Calculated properties

MnFePtNi5 (space group P4/mmm) by MACE-MPA-0 (machine-learned potential) (remark: without LO-TO splitting) -> highest phonon wavenumber at q = 0 (without LO–TO splitting) 259 cm-1
TiSiO4 (space group Cmmm) by MACE-MPA-0 (machine-learned potential) (remark: without LO-TO splitting) -> highest phonon wavenumber at q = 0 (without LO–TO splitting) 833 cm-1
wurtzite GaN, under 2.5 GPa by DFT (PBE) (remark: without LO-TO splitting) -> highest phonon wavenumber at q = 0 (without LO–TO splitting) 666 cm-1 [measured: GaN (P63mc) at ambient pressure: highest zone-centre phonon 692 cm⁻¹ (300 K, inelastic x-ray scattering)]
NbS2 (space group R-3m, rhombohedral) by PBE+D3(BJ) (remark: without LO-TO splitting) -> highest phonon wavenumber at q = 0 (without LO–TO splitting) 403 cm-1 [measured: NbS2 (3-layer polytype, R3m): highest zone-centre phonon 450 cm⁻¹ (Raman spectroscopy)]
CaFCl (space group P4/nmm), on the lattice of SrFCl by DFT (PBEsol) (remark: without LO-TO splitting) -> highest phonon wavenumber at q = 0 (without LO–TO splitting) 297 cm-1
LiInS2 (space group P3m1) by DFT-LDA (remark: without LO-TO splitting) -> highest phonon wavenumber at q = 0 (without LO–TO splitting) 442 cm-1 [measured: LiInS2 (Pna21): highest zone-centre phonon 400 cm⁻¹ (at room temperature, by infrared reflectivity, on a single crystal)]
SnS2, sheet by DFT (PBE) (remark: without LO-TO splitting) -> highest phonon wavenumber at q = 0 (without LO–TO splitting) 346 cm-1
LuTaO4 (space group P-4m2, tetragonal) by SevenNet-0 (machine-learned potential) (remark: without LO-TO splitting) -> highest phonon wavenumber at q = 0 (without LO–TO splitting) 678 cm-1
CuPt-ordered InP0.5As0.5 (space group R3m, rhombohedral) by DFT (PBEsol) (remark: without LO-TO splitting) -> highest phonon wavenumber at q = 0 (without LO–TO splitting) 300 cm-1
MoAl2 (space group I4/mmm, tetragonal) by DFT (PBEsol) (remark: without LO-TO splitting) -> highest phonon wavenumber at q = 0 (without LO–TO splitting) 320 cm-1
Sc3InN4 (space group Pm-3m), at 20 GPa by MACE-MPA-0 (machine-learned potential) (remark: without LO-TO splitting) -> highest phonon wavenumber at q = 0 (without LO–TO splitting) 565 cm-1
ordered Mg0.25Zn0.75Se (space group Cm, monoclinic) by SevenNet-l3i5+D3(BJ) (machine-learned potential) (remark: without LO-TO splitting) -> highest phonon wavenumber at q = 0 (without LO–TO splitting) 304 cm-1
Ge2CO2 (space group I-4m2) by PBE+D3 (remark: without LO-TO splitting) -> highest phonon wavenumber at q = 0 (without LO–TO splitting) 777 cm-1
ordered Mg0.5Zn0.5Se (space group P3m1, trigonal) by DFT (PBEsol) (remark: without LO-TO splitting) -> highest phonon wavenumber at q = 0 (without LO–TO splitting) 292 cm-1
Ru2IrNi2Al5 (space group P4mm, tetragonal) by MACE-MPA-0 (machine-learned potential) (remark: without LO-TO splitting) -> highest phonon wavenumber at q = 0 (without LO–TO splitting) 373 cm-1
ordered AlP0.25Sb0.75 (space group Pmm2, orthorhombic), (001) in-plane biaxial strain of -1% by MACE-MPA-0+D3(BJ) (machine-learned potential) (remark: without LO-TO splitting) -> highest phonon wavenumber at q = 0 (without LO–TO splitting) 392 cm-1
W3NbS6Se2 (space group P3m1, trigonal) by GFN1-xTB (tight binding) (remark: without LO-TO splitting) -> highest phonon wavenumber at q = 0 (without LO–TO splitting) 441 cm-1
AlNbO4 (space group P-4m2, tetragonal) by DFT (PBE) (remark: without LO-TO splitting) -> highest phonon wavenumber at q = 0 (without LO–TO splitting) 725 cm-1
AuScAg2 (space group Fm-3m, cubic) by DFT (PBE) (remark: without LO-TO splitting) -> highest phonon wavenumber at q = 0 (without LO–TO splitting) 194 cm-1
2H-WSe2 by PET-OMat-S+D3(BJ) (machine-learned potential) (remark: without LO-TO splitting) -> highest phonon wavenumber at q = 0 (without LO–TO splitting) 305 cm-1 [measured: highest zone-centre phonon 310 cm⁻¹ (resonant Raman scattering)]
K2Be2AsBi (space group P-6m2) by DFT (PBEsol) (remark: without LO-TO splitting) -> highest phonon wavenumber at q = 0 (without LO–TO splitting) 559 cm-1
SbGa2PAs2 (space group Cm, monoclinic) by DFT (PBEsol) (remark: without LO-TO splitting) -> highest phonon wavenumber at q = 0 (without LO–TO splitting) 346 cm-1
ordered Sn0.25Si0.75 (space group P-3m1, trigonal), (10-10) in-plane biaxial strain of -0.5% by PET-OMat-S (machine-learned potential) (remark: without LO-TO splitting) -> highest phonon wavenumber at q = 0 (without LO–TO splitting) 464 cm-1
SrCaZrCrO6 (space group Pmmm) by CHGNet 0.3.0 (machine-learned potential) (remark: without LO-TO splitting) -> highest phonon wavenumber at q = 0 (without LO–TO splitting) 850 cm-1